When NiAgIn4 [No. 123] is calculated with DFT-PBEsol (remark: without LO-TO splitting), the maximum zone-center phonon frequency (no LO-TO splitting) is 188 cm-1.
We ran DFT-PBEsol on antifluorite lithia (remark: without LO-TO splitting) and found that its maximum zone-center phonon frequency (no LO-TO splitting) is 538 cm-1. Experiment gives it a highest zone-centre phonon of 520 cm⁻¹ (antifluorite, powder, Raman spectroscopy).
When disodium tellurate [No. 121] is calculated with r2SCAN+D3(BJ)-ATM (remark: without LO-TO splitting), the maximum zone-center phonon frequency (no LO-TO splitting) is 802 cm-1.
When Ga5SbAs4 [I-4m2] is calculated with GFN1-xTB (tight binding) (remark: without LO-TO splitting), the maximum zone-center phonon frequency (no LO-TO splitting) is 240 cm-1.
We ran r2SCAN+D3(BJ) on NaO2Cl [No. 15] (uniaxially strained by +1% along [001], zero transverse strain) (remark: without LO-TO splitting) and found that its maximum zone-center phonon frequency (no LO-TO splitting) is 842 cm-1.
When stannite BeCu2SnSe4 [No. 121] is calculated with DFT (r2SCAN) (remark: without LO-TO splitting), the maximum zone-center phonon frequency (no LO-TO splitting) is 492 cm-1.
When MgAu2S4 [No. 88] is calculated with DFT-PBEsol (remark: without LO-TO splitting), the maximum zone-center phonon frequency (no LO-TO splitting) is 374 cm-1.
We ran PET-OMat-S (machine-learned potential) on Mn6InGaC2 [Fm-3m] (+2% uniaxial strain along [001]) (remark: without LO-TO splitting) and found that its maximum zone-center phonon frequency (no LO-TO splitting) is 661 cm-1.